First-principles data

When daubréelite (iron thiochromite) ((001)-plane biaxial strain: -1.5%) is calculated with DFT-PBE (remark: not the ground state), the magnetic moment is 1.37 μB/atom. Experimentally, unstrained FeCr2S4 (spinel, Fd-3m) has a saturation moment per atom of 0.214 μB.
We ran revPBE on intermetallic NaYBi (space group I4/mmm) ((001)-plane biaxial strain: -3%) and found that its density of states within about 0.2 eV of the Fermi level is 0.477 states/eV per atom, its energy relative to the unstrained cell is 18.39 meV/atom and its mean in-plane stress, positive in tension is -3.398 GPa.
When geikielite (MgTiO3) (space group R-3) is calculated with DFT-r2SCAN, the density is 3.903 g/cm³, the mean distance to the nearest neighbour is 1.906 Å, the lattice constant a is 5.055 Å, the lattice constant c is 13.86 Å and the mean distance from the Mg site to its 6 nearest neighbours is 2.096 Å. In the lab, it shows a density of 3.896 g/cm³ (geikielite, ilmenite type, 299 K, X-ray diffraction) and a = 5.054, c = 13.898 Å (geikielite, ilmenite type, 299 K, X-ray diffraction).
We ran r2SCANh on tolbachite (copper dichloride) ([100], [010] shear strain component = +4.5%) and found that its magnetic moment is 0.00 μB/atom.
We ran DFT-PBEsol on ZrSeS (space group Imma) and found that its density is 4.689 g/cm³, its mean distance to the nearest neighbour is 2.592 Å, its lattice constant a is 7.329 Å, its lattice constant b is 7.515 Å, its lattice constant c is 10.40 Å and its mean distance from the Zr site to its 6 nearest neighbours is 2.614 Å.
When cubic CsCdCl3 (space group Pm-3m) is calculated with DFT-PBEsol, the calculated smallest direct gap is 1.994 eV. Experiment gives CsCdCl3 (P63/mmc) an optical gap of 4.75 eV (optical absorption).
When intermetallic FeCo4 (space group I4/mmm) (uniaxially strained by -1% along [100]) is calculated with MACE-MPA-0 (machine-learned potential), the volume is 11.2 Å³/atom.
We ran DFT-HSE06 on zinc-blende indium monoantimonide ([111] axis strained by +1%, remaining dimensions unchanged) and found that its calculated band gap is 0.00 eV. When unstrained InSb (cubic, F-43m) is measured, the band gap is 0.18 eV (300 K).
We ran LAK on a sheet of LiBr and found that its electron affinity is 1.57 eV.
When Au3NiSn4 (space group P2/m) is calculated with PET-OMat-S (machine-learned potential) (remark: without LO-TO splitting), the highest zone-center phonon is 194 cm-1.
When an isolated sheet of SnGeS2 (in-plane uniaxial ε = +1.5%, ⊥ shortest lattice translation, other dimensions kept constant) is calculated with HSE06@PBE, the electron affinity is 3.65 eV.
We ran DFT-r2SCAN on Ga2CS (space group R3m) and found that its calculated smallest direct gap is 1.797 eV.
When YGa2 (space group P6/mmm) is calculated with DFT-PBEsol, the volume is 20.2 Å³/atom. Experiment gives it a volume of 21.10 Å³/atom (diffraction).
We ran HSEsol on CdMnSSe (space group Cm) (+2.4% shear strain between [010] and [001]) and found that its calculated band gap is 2.26 eV.
We ran SevenNet-0 (machine-learned potential) on wurtzite gallium monoarsenide (space group P63mc) (uniaxially strained by -1.6% along [1-100]) and found that its volume is 23.6 Å³/atom. Measurements on unstrained GaAs (F-43m) find a volume of 22.59 Å³/atom (diffraction).
We ran PET-OMAD-S (machine-learned potential) on YZn3PAs2 (space group P-6m2) (+0.75% biaxial strain in the (11-20) plane) and found that its energy relative to the unstrained cell is 0.916 meV/atom and its mean in-plane stress, positive in tension is 0.770 GPa.
We ran DFT-PBEsol on Sr2MgB2S6 (space group C2/m) and found that its formation energy is -1.24 eV/atom.
When Ti2InC MAX phase (pressurized to 12 GPa) is calculated with CHGNet 0.3.0 (machine-learned potential) (remark: without LO-TO splitting), the highest zone-center phonon is 520 cm-1.
When InGa3O6 (space group Cm) (at 9 GPa) is calculated with HSE06@PBE, the calculated band gap is 3.76 eV. When In0.5Ga1.5O3 (alloy, monoclinic beta-Ga2O3 type (dominant), C2/m) is measured, the band gap is 4.55 eV (film).
We ran DFT-PBE on zirconium(IV) selenide (ZrSe2) (space group P-3m1) (remark: doubtful: the gap is so narrow that the bands may be crossed or inverted) and found that its calculated smallest direct gap is 0.953 eV. Measurements on ZrSe2 (P-3m1) find a smallest direct gap of 1.61 eV.
We ran DFT-PBEsol on Cu2InGaO4 (copper indium gallium oxide) (space group P-3m1) (uniaxially strained by -1% along [0001]) and found that its electron effective mass is 0.48 m_e.
We ran SevenNet-l3i5 (machine-learned potential) on YGa2AlO6 (yttrium gallium aluminum oxide) (space group R3) (remark: without LO-TO splitting) and found that its highest zone-center phonon is 639 cm-1.
We ran vdW-DF-cx on MoSeTe (space group P-3m1) and found that its volume is 22.9 Å³/atom.
When D022 zirconium trialuminide is calculated with PET-OMAD-S (machine-learned potential), the volume is 17.3 Å³/atom.
We ran BLYP on SrSnBi2 (space group I4/mmm) (+0.8% uniaxial strain along [110]) (remark: doubtful: it relaxed to a cell whose proportions differ from the given one's by over 8%) and found that its calculated band gap is 0.00 eV.
When Pb2SbVO6 (space group Amm2) ([010] axis strained by +2%, remaining dimensions unchanged) is calculated with DFT-PBEsol, the density of states within about 0.2 eV of the Fermi level is 0.340 states/eV per atom, the spin polarisation near the Fermi level is 84.99 %, the largest spin moment on one atom is 1.318 μB, the energy relative to the unstrained cell is 3.170 meV/atom and the uniaxial stress, positive in tension is 4.114 GPa.
We ran rev-vdW-DF2 on molybdic oxide (MoO3) (space group Cmcm) and found that its density is 4.695 g/cm³, its mean distance to the nearest neighbour is 1.802 Å, its lattice constant a is 3.768 Å, its lattice constant b is 14.43 Å, its lattice constant c is 3.747 Å and its shortest distance from Mo to another atom is 1.679 Å. In the lab, MoO3 (molybdite, orthorhombic, Pnma) shows a density of 4.692 g/cm³ (294 K).
We ran LAK on YNbAs2Cl2 (space group P-6m2) and found that its density of states within about 0.2 eV of the Fermi level is 0.693 states/eV per atom.
When MnVC2 (manganese vanadium carbide) (space group Amm2) is calculated with DFT-PBEsol, the formation energy is 0.18 eV/atom.
When alpha-tin(II) selenide (space group Pnma) is calculated with rev-vdW-DF2 (remark: doubtful), the hole mass (harmonic mean over directions) is 0.245 m_e. Experimentally, SnSe (Pnma) has a hole mass of 0.15 m_e (orthorhombic, density-of-states).
We ran PBE+D3(BJ) on Li4SnSiAs4 (space group Amm2) and found that its volume is 20.0 Å³/atom.
We ran GFN1-xTB (tight binding) on MoSSe (space group P-3m1) (remark: doubtful: it relaxed to a cell whose proportions differ from the given one's by over 8%) and found that its calculated band gap is 0.98 eV. In the lab, MoSSe (P3m1) shows an optical gap of 1.78 eV (film, 1 layer, 0 K, photoluminescence of the neutral exciton).